Computed values

| formula | space group | system | theory | remark | compression modulus [GPa] | experiment |
|---|---|---|---|---|---|---|
| tetragonal SrSbP | P4/nmm | - | SevenNet-l3i5 (machine-learned potential) | - | 48 | - |
| tetragonal MoSiC2 | P-4m2 | - | PET-OMat-S (machine-learned potential) | - | 208 | - |
| tetragonal CuAl3 | P4/mmm | - | r²SCAN | - | 106 | - |
| Cr3GaO | Pm-3m | on the lattice of Cr3GaN | GGA-PBEsol | - | 251 | - |
| tetragonal Zn4TeSe2S | P-42m | - | PET-OMat-S+D3(BJ) (machine-learned potential) | - | 61 | - |
| PtCo3SiS2 | R-3m | - | MACE-MPA-0 (machine-learned potential) | - | 114 | - |
| tetragonal VCo3 | I4/mmm | - | MACE-MPA-0 (machine-learned potential) | - | 221 | - |
| zhangpeishanite (BaFCl) | - | - | GGA-PBE | - | 41 | bulk modulus = 44 GPa (single crystal, 298 K, ultrasonic pulse echo and Brillouin scattering) |
| Ta2AsP | Imm2 | - | MACE-MPA-0 (machine-learned potential) | - | 202 | - |
| rhombohedral Li6CSe | R-3m | - | SevenNet-l3i5 (machine-learned potential) | - | 55 | - |
| orthorhombic In3GaSe4 | Cmmm | - | GGA-PBEsol | - | 53 | - |
| Y2In2AlGaN6 | Pm | - | MACE-MPA-0+D3(BJ) (machine-learned potential) | - | 169 | - |
| tetragonal CaNbO2S | P4/mmm | - | MACE-MPA-0 (machine-learned potential) | - | 140 | - |
| orthorhombic CsGeClI2 | Pmmm | - | GGA-PBEsol | - | 22 | - |
| hexagonal WTaCo6 | P-6m2 | - | MACE-MPA-0 (machine-learned potential) | - | 244 | - |
| rhombohedral Al2TeSe | R3m | - | rVV10 | - | 28 | - |
| Co | Im-3m | - | EAM (force field) | doubtful: the cell is unstable against strain in DFT | 203 | Co (hexagonal, P63/mmc): bulk modulus = 182.4 GPa (single crystal, 293 K, adiabatic, from single-crystal elastic constants, Voigt average) |
| tetragonal Sr2ZrPbO6 | P4/m | - | MACE-MPA-0 (machine-learned potential) | - | 126 | - |
| orthorhombic TaMo | Cmmm | - | EAM (force field) | - | 232 | - |
| monoclinic VTaGe2Si2 | C2 | - | SevenNet-0 (machine-learned potential) | - | 161 | - |
| tetragonal CaBaSn2O6 | P4/mmm | - | MACE-MPA-0 (machine-learned potential) | - | 142 | - |
| cubic TiGe | F-43m | at the lattice parameters of SnGe | PET-OMat-S (machine-learned potential) | - | 25 | - |
| Ca6ZnCoTi2O12 | R32 | - | SevenNet-l3i5 (machine-learned potential) | - | 110 | - |
| hexagonal LaSb2As3 | P-6m2 | - | PET-OMAD-S (machine-learned potential) | - | 64 | - |
| InBr | Pm-3m | - | PET-MAD-S 1.6 (machine-learned potential) | - | 23 | - |
| trigonal Hf4S7Se | P3m1 | - | MACE-MPA-0+D3(BJ) (machine-learned potential) | - | 43 | - |
| VSiC2 | P63mc | - | PET-OMat-S (machine-learned potential) | - | 191 | - |
| cubic Hf4C3N | Pm-3m | - | r²SCAN | - | 265 | - |
| tetragonal SrCrO4 | I41/amd | - | MACE-MPA-0 (machine-learned potential) | - | 55 | - |
| rutile-type WO2 | - | - | GGA-PBE | - | 290 | - |
| monoclinic HfZr2O6 | C2 | - | GGA-PBEsol | - | 32 | - |
| cubic MoHg6 | Fm-3m | - | PET-OMat-S (machine-learned potential) | - | 75 | - |